half-Heusler AsIrTi (pressure: 2 GPa) was studied in DFT-LDA, where its average volume per atom equals 16.5 Å^3/atom. Within r²SCAN, hexagonal Ga2S3 (P61) is found to have an average volume per atom of 22.0 Å^3/atom. Experimentally, Ga2S3 (Cc) has a volume of 21.34 Å³/atom (294 K, diffraction). BeSeTe4Zn4 (Imm2) was studied in PET-OMat-S+D3(BJ) (machine-learned potential), where its average volume per atom equals 25.7 Å^3/atom. Within GGA-PBEsol, CdCu2GeSe2Te2 (Fmm2) is found to have an average volume per atom of 25.2 Å^3/atom. Within HSE, NiV5 (P2/m) (+0.5% equibiaxial strain in (001)) is found to have an average volume per atom of 12.6 Å^3/atom. Ca2GaIrN (P4/mmm) was studied in r2SCAN+SOC, where its average volume per atom equals 19.1 Å^3/atom. FeCuS (P4/nmm) was studied in DFT-LDA, where its average volume per atom equals 12.2 Å^3/atom. Within r²SCAN, Nb2PdPt (I4/mmm) is found to have an average volume per atom of 16.1 Å^3/atom. Ag2AlBSe4 (I-4) was studied in r²SCAN, where its average volume per atom equals 21.8 Å^3/atom. Within SevenNet-l3i5 (machine-learned potential), CoHfZn (Cmcm) (uniaxial [100] strain of -0.75%) is found to have an average volume per atom of 15.1 Å^3/atom. BaIrSiO6 (P312) was studied in HSE, where its average volume per atom equals 13.7 Å^3/atom. Within PET-MAD-S 1.6 (machine-learned potential), BiClS2Sr (C2/m) is found to have an average volume per atom of 29.5 Å^3/atom.